{"compound": "BrO3Rb", "space_group": "R3m", "method": "DFT (r2SCAN)", "C33 [GPa]": 30.24, "C44 [GPa]": 15.96, "VRH Poisson's ratio": 0.240, "longitudinal acoustic velocity (polycrystalline average) [km/s]": 3.300, "shear sound speed (polycrystalline) [km/s]": 1.931, "elastic-constant Debye temperature TD [K]": 243.8}
{"compound": "cubic BN", "lab value": "band gap 6.4 eV (zincblende, 300 K, indirect)", "method": "GW (G0W0@PBE)", "theoretical electronic band gap [eV]": 6.05}
{"compound": "CaP2Rh2", "space_group": "I4/mmm", "method": "DFT (PBEsol)", "ρph(300 K) in the ab plane [uOhm cm]": 85.30, "ρc (phonon-limited, 300 K) [uOhm cm]": 31.69, "dimensionless electron–phonon coupling λel-ph": 0.524, "electron MFP at 300 K [nm]": 5.344}
{"compound": "CdSeSnTe", "space_group": "P3m1", "system": "at the lattice parameters of CdZnSeTe", "method": "DFT-LDA", "DOS within ~0.2 eV of EF [states/eV per atom]": 0.220, "average Fermi velocity [10⁵ m/s]": 5.761}
{"compound": "zinc-blende ZnS", "space_group": "F-43m", "system": "at 12 GPa", "lab value": "ZnS (cubic, F-43m) at ambient pressure: electron mass 0.34 m_e", "method": "AM05", "average electron effective mass [m0]": 0.20}
{"compound": "NiRu", "space_group": "R-3m", "method": "DFT (PBE)", "ρ0λ within the basal plane [10⁻¹⁶ Ω m²]": 4.495, "(ρλ)_c [10⁻¹⁶ Ω m²]": 4.881}
{"compound": "AlInN2", "space_group": "R-3m", "method": "DFT (PBEsol)", "Hill-averaged shear modulus GH [GPa]": 136.1, "aggregate Young's modulus Y (VRH) [GPa]": 337.0, "C11 [GPa]": 412.6, "C12 [GPa]": 131.1, "C13 [GPa]": 93.22}
{"compound": "alpha-Zr", "space_group": "P63/mmc", "system": "-1.2% uniaxial strain along [11-20]", "method": "DFT (PBEsol)", "average strain perpendicular to the loading direction [%]": 0.382}
{"compound": "B2 ScAg", "space_group": "Pm-3m", "method": "LAK", "bulk modulus B [GPa]": 81}
{"compound": "hexagonal MoP", "system": "+0.8% [0001] uniaxial strain", "method": "DFT (r2SCAN)", "ρph(300 K) in the ab plane [uOhm cm]": 12.72, "ρc (phonon-limited, 300 K) [uOhm cm]": 9.281, "dimensionless electron–phonon coupling λel-ph": 0.283, "electron MFP at 300 K [nm]": 10.56}
{"compound": "CN2Nb2Ta", "space_group": "P-6m2", "method": "SevenNet-l3i5 (machine-learned potential)", "softest optical mode frequency at q = 0 (negative if unstable) [cm-1]": 107.2}
{"compound": "cubic AlP", "method": "revPBE+D3", "average electron effective mass [m0]": 0.33}
{"compound": "OZn", "system": "(0001)-plane biaxial strain: +2.25%", "lab value": "OZn (P63mc): highest zone-centre phonon 552 cm⁻¹ (the silent B1 mode, at 10 K, by inelastic neutron scattering, on a single crystal)", "method": "DFT (PBEsol)", "remark": "without LO-TO splitting", "ω_max(Γ) [cm-1]": 512}
{"compound": "C15 CaPd2", "space_group": "Fd-3m", "method": "DFT (r2SCAN)", "formation energy per atom [eV per atom]": -0.72}
{"compound": "LaPb2Pd", "space_group": "P4/mmm", "method": "PET-OMAD-S (machine-learned potential)", "remark": "doubtful: the cell and its end members may not have kept one structure", "LaPb3–LaPd3 mixing energy (Pm-3m endmembers as reference) [meV/atom]": 24.56}
{"compound": "GaN3ScY", "space_group": "P3m1", "method": "DFT (r2SCAN)", "average electron effective mass [m0]": 0.38}
{"compound": "Al2BP3", "space_group": "I-4m2", "system": "+0.5% uniaxial strain along [100]", "method": "hybrid DFT (HSE06)", "theoretical lowest direct bandgap [eV]": 1.757}
{"compound": "alpha-Sn", "space_group": "Fd-3m", "lab value": "volume 34.19 Å³/atom (diffraction)", "method": "DFT-LDA", "mean atomic volume [A^3/atom]": 33.6}
{"compound": "cubic BaF2", "space_group": "Fm-3m", "system": "+3% uniaxial strain along [110]", "method": "DFT (PBEsol)", "total energy per atom referenced to zero strain [meV/atom]": 3.612, "uniaxial normal stress (compression negative) [GPa]": 2.002}
{"compound": "half-Heusler InLiSi", "method": "hybrid DFT (HSE06)", "theoretical electronic band gap [eV]": 0.53}
{"compound": "TiVRu2", "space_group": "Fm-3m", "method": "DFT (PBE)", "VRu–TiRu mixing energy (Pm-3m endmembers as reference) [meV/atom]": 17.81}
{"compound": "B11 AgTi", "system": "(001)-plane biaxial strain: +3%", "lab value": "unstrained AgTi (P4/mmm): volume 17.17 Å³/atom (diffraction)", "method": "EAM (force field)", "mean atomic volume [A^3/atom]": 17.9}
{"compound": "AgAl3Co", "space_group": "P3m1", "method": "MACE-MPA-0 (machine-learned potential)", "formation energy per atom [eV per atom]": -0.26}
{"compound": "CoRuSi2", "space_group": "P4/mmm", "method": "DFT (PBEsol)", "softest optical mode frequency at q = 0 (negative if unstable) [cm-1]": 131.6}